Task: estimate the r2SCAN meta-GGA result for Rb₂Ag₂HfS₄ (space group No. 21).
Answer: lattice parameter along the a axis 6.088 Å, b-axis lattice constant 13.51 Å and c 6.063 Å

Task: estimate the r2SCAN meta-GGA result for a substitutional Cl impurity at the Se site (ClSe) (site 2 of 2) in Pb₃S₂Se (space group No. 8) (1 out of 6).
Answer: lattice parameter along the a axis 16.82 Å, b-axis lattice constant 4.177 Å, c 10.49 Å, mean dopant-site bond length (CN = 6) 3.204 Å and lattice volume change on a per-atom basis -0.763 %

Task: estimate the r2SCAN meta-GGA result for FeNi₂ (space group No. 63).
Answer: lattice parameter along the a axis 3.488 Å, b-axis lattice constant 10.63 Å, c 3.553 Å, density ρ 8.729 g/cc, average nearest-neighbor distance 2.460 Å and minimum distance between any two atoms 2.444 Å
When FeNi2 (awaruite, Pm-3m) is measured, the density is 8.1 g/cm³ (natural mineral, specific gravity, minor Co, S and SiO2).

Q: What does r2SCAN+D3(BJ) give for a substitutional Br impurity at the Te site (BrTe) (next to 3 Ta) in HfTaS₂Te₂ (space group No. 156) (25% Br doping)?
A: The lattice parameter along the a axis is 3.624 Å, the c is 12.69 Å, the mean dopant-site bond length (CN = 3) is 2.741 Å and the lattice volume change on a per-atom basis is -2.150 %.

Task: estimate the r2SCAN meta-GGA result for a substitutional Ge impurity at the Ga site (GeGa) (site 1 of 3) in Sr₂Au₃CuGa₄ (space group No. 21) (1 out of 12).
Answer: lattice parameter along the a axis 6.274 Å, b-axis lattice constant 6.291 Å, c 10.52 Å, mean dopant-site bond length (CN = 4) 2.641 Å and lattice volume change on a per-atom basis -0.150 %

Q: What does r2SCAN meta-GGA give for a substitutional Br impurity at the Te site (BrTe) in Zr₆AlTe₂ (space group No. 157) (1 out of 6)?
A: The lattice parameter along the a axis is 7.581 Å, the c is 3.972 Å, the mean dopant-site bond length (CN = 9) is 3.016 Å and the lattice volume change on a per-atom basis is -0.733 %.

Task: estimate the r2SCAN meta-GGA result for scandium chromite (ScCrO₃) (space group No. 62) (remark: not the ground state).
Answer: lattice parameter along the a axis 5.359 Å, b-axis lattice constant 7.400 Å and c 5.019 Å
Experiment gives it a = 5.361, b = 7.385, c = 5.03 Å (1.5 K, neutron powder diffraction, on the paper's own axes).

Q: What does r2SCAN meta-GGA give for Sc₃InAl₂N₆ (space group No. 8)?
A: The lattice parameter along the a axis is 5.860 Å, the b-axis lattice constant is 3.384 Å, the c is 16.06 Å, the density ρ is 4.042 g/cc, the average nearest-neighbor distance is 2.001 Å and the average distance from In to its 4 nearest neighbors is 2.123 Å.

Q: What does r2SCAN meta-GGA give for CaCoSi (space group P4/nmm)?
A: The lattice parameter along the a axis is 3.864 Å and the c is 7.694 Å.
Measurements on CaCoSi (P4/nmm) find a = 3.977, c = 7.089 Å (X-ray diffraction).

Q: What does r2SCAN meta-GGA give for Zn substituting for Ga in Cu2InGaTe4 (space group I-42m) (1 in 4)?
A: The lattice parameter along the a axis is 6.117 Å, the c is 12.27 Å, the mean dopant-site bond length (CN = 4) is 2.640 Å and the lattice volume change on a per-atom basis is -0.347 %.

Task: estimate the r2SCAN meta-GGA result for VPdS2 (space group P-6m2).
Answer: lattice parameter along the a axis 3.130 Å and c 7.508 Å

Task: estimate the HSE06 hybrid DFT result for Cr₂Ag₂SbS₆ (space group No. 12).
Answer: lattice parameter along the a axis 6.295 Å, b-axis lattice constant 10.88 Å, c 7.641 Å, density ρ 4.190 g/cc, average nearest-neighbor distance 2.390 Å and interaxial angle β in the conventional cell 106.3 deg